Computed values

ordered Sn0.125Si0.875 (I-42m, No. 121), at p = 4 GPa by r2SCAN → volume strain εV -4.085 %
monoclinic copper germanium sulfide, +0.75% biaxial strain parallel to (001) by HISS → theoretical minimum direct band gap 2.006 eV, E(ε) − E(0) 1.028 meV/atom, average in-plane stress (σxx + σyy)/2 (tensile > 0) 1.204 GPa [observed: unstrained Cu2GeS3 (Cc): band gap 1.59 eV (exciton photoluminescence)]
VRh2Ir (Ama2, No. 40) by vdW-DF-cx → N(E) within ~0.2 eV of EF 0.552 states/eV per atom
K3SbS2Se2 (Fmm2) by WC → hole effective mass mh* harmonically averaged over directions 1.272 m0